Simulation summary

formula; space group; case; functional; remark; result; observed
Pt1 S2 Se2 Sn1; #8; -; PET-MAD-S 1.6+D3(BJ) (machine-learned potential); -; ΔE_f -0.49 eV atom⁻¹; -
Au4Ag3Cd2; C2/m; -; LDA (VWN); doubtful; N(E) within ~0.4 eV of E_F 0.263 states/eV per atom; -
Mo1 Si4 Ti2 V4 W1; #8; -; hybrid DFT (HSE06); -; theoretical electronic band gap 0.00 eV; -
Cs1 Rb1 Se4 Y2; #187; -; DFT (r2SCAN); -; "a-axis lattice constant 4.231 angstrom; length of lattice vector c 16.31 angstrom"; -
Ag3 Cd2 Hg1 P3 S12; #5; -; hybrid DFT (HSE06); -; theoretical electronic band gap 2.80 eV; -
B4 Rh3 Sc1; #176; -; DFT (r2SCAN); -; "a-axis lattice constant 7.690 angstrom; length of lattice vector c 3.289 angstrom"; -
Bi1 Se4 Te1; #2; Pb_Bi center, 1 in every 6 substituted; rVV10; -; energy of substitution 0.23 eV; -
B4 Ru1 U1(010) surface; #65; 4.7-Å-thick slab; hybrid DFT (HSE06); -; theoretical electronic band gap 0.00 eV; -
Sc4 Si1 Te3(100) surface; #139; 8.5-Å-thick slab; GAM; doubtful: it includes the strain energy of another functional's geometry; surface energy 0.24 J/m^2; -
At3 La1; -; I_At center (2-fold site) in a sheet, 1 in every 24 substituted; PET-MAD-S 1.6 (machine-learned potential); -; energy of substitution -0.30 eV; -
Ba2 F6 Pb1(001) surface; #71; 19.2-Å-thick slab; hybrid DFT (HSE06); -; surface energy 0.45 J/m^2; -
Nb13 W3; #38; neutral V_Nb center (site 2 of 7), supercell size: 32 atoms, chemical potential limit: Nb-rich; DFT (PBEsol); -; E_f 3.16 eV; -
Ca1 Cu4 O4 Sr1; #119; -; DFT (PBEsol); -; ΔE_f -1.38 eV atom⁻¹; -
Fe1 Ga4 Rh5(101) surface; #123; 11.7-Å-thick slab; DFT (r2SCAN); -; theoretical electronic band gap 0.00 eV; -
C4 Fe1 Hg1 N4 S4; #82; B_C center, 25% B substitution; DFT-LDA; -; "cell spin magnetic moment 5 Bohr magnetons; maximum site-projected spin moment 3.791 Bohr magnetons"; -
In1 Pt2 Ti2(100) surface; #127; 11.0-Å-thick slab; DFT (PBEsol); -; N(E) within ~0.2 eV of E_F 1.073 states/eV per atom; -
BeZn2SeTe2; P3m1; (11-20) surface, 4.1 Å film; hybrid DFT (HSE06); -; theoretical electronic band gap 3.60 eV; -
Cs2MnBr6; -; (111) film, about 12 Å thick (on the ordered crystal's own axes), with K for the outermost Cs; PBEsol+DMFT; -; "highest long-lived on-site d-electron moment in the paramagnetic (PM) phase 3.373 Bohr magnetons; maximum equal-time d-shell moment 3.580 Bohr magnetons"; -
F2 O6 P2 Zr1; -; neutral V_P center in a sheet, 33-atom supercell; hybrid DFT (HSE06); -; "out-of-plane distance between the outermost atoms 6.302 angstrom; average outward displacement of the defect's nearest neighbors -0.413 angstrom; largest displacement of a host atom 2.054 angstrom"; -
Co5 Cu1 Pt2; #65; -; hybrid DFT (HSE06); doubtful: it relaxed to a cell whose proportions differ from the given one's by over 8%; "N(E) within ~0.4 eV of E_F 0.248 states/eV per atom; spin polarisation in the vicinity of the Fermi level -16.05 %; maximum site-projected spin moment 2.369 Bohr magnetons"; -
Al3 Hf2 Pd1; #194; neutral V_Hf center, 36-atom supercell; hybrid DFT (HSE06); -; N(E) within ~0.4 eV of E_F 0.580 states/eV per atom; -
SnPSe3; P21/c; S substituting for Se (site 2 of 3), 1 in 24; r²SCAN0; -; "theoretical widest DOS gap near the Fermi level E_F 3.273 eV; theoretical E_LUMO − E_HOMO 3.273 eV"; undoped SnPSe3 (P21/c): band gap = 1.73 eV (single crystal)
beta-bismuth tantalate; -; Fe_Ta center (site 1 of 2), 1 in every 4 substituted; MS0; doubtful: it includes the strain energy of another functional's geometry; energy of substitution 7.04 eV; -
NaCoF3; Cmcm; -; DFT (PBEsol); -; "N(E) within ~0.4 eV of E_F 0.674 states/eV per atom; spin polarisation in the vicinity of the Fermi level -99.79 %; maximum site-projected spin moment 2.611 Bohr magnetons"; NaCoF3 (Pnma): ordered moment = 2.89 μB (for Co, 4 K, powder neutron diffraction)
antimony phosphide; #2; -; HISS+SOC; -; N(E) within ~0.2 eV of E_F 0.132 states/eV per atom; -
Zr4SnS8; R-3m; neutral Zr interstitial, 26-atom cell; optB88-vdW; -; N(E) within ~0.4 eV of E_F 0.490 states/eV per atom; -
Fe4 Ir1(110) surface; #87; 4.6-Å-thick slab; hybrid DFT (HSE06); -; "N(E) within ~0.2 eV of E_F 0.353 states/eV per atom; spin polarisation in the vicinity of the Fermi level -21.78 %; maximum site-projected spin moment 3.407 Bohr magnetons"; -
Pd1 V2; #227; neutral N_i center, supercell size: 24 atoms, chemical potential limit: Pd-rich; MACE-MPA-0 (machine-learned potential); -; E_f -0.07 eV; -
La3 Ru2 Sn7; #10; As_Sn center (site 2 of 4), 1 in every 14 substituted; BEEF-vdW; doubtful: it includes the strain energy of another functional's geometry; energy of substitution -0.43 eV; -
As1 Ta3(110) surface; #82; 14.5-Å-thick slab; GAM; doubtful: it includes the strain energy of another functional's geometry; surface energy 2.25 J/m^2; -
rubidium hydrosulfide(010) surface; #11; 15.1-Å-thick slab; hybrid DFT (HSE06); -; theoretical direct gap E_g,dir 3.932 eV; -
RbGeFBr2; P21/m; In substituting for Ge, 1 in 6; hybrid DFT (HSE06); -; "theoretical widest DOS gap near the Fermi level E_F 1.700 eV; theoretical E_LUMO − E_HOMO 1.548 eV; cell spin magnetic moment 1 Bohr magnetons; maximum site-projected spin moment 0.142 Bohr magnetons"; -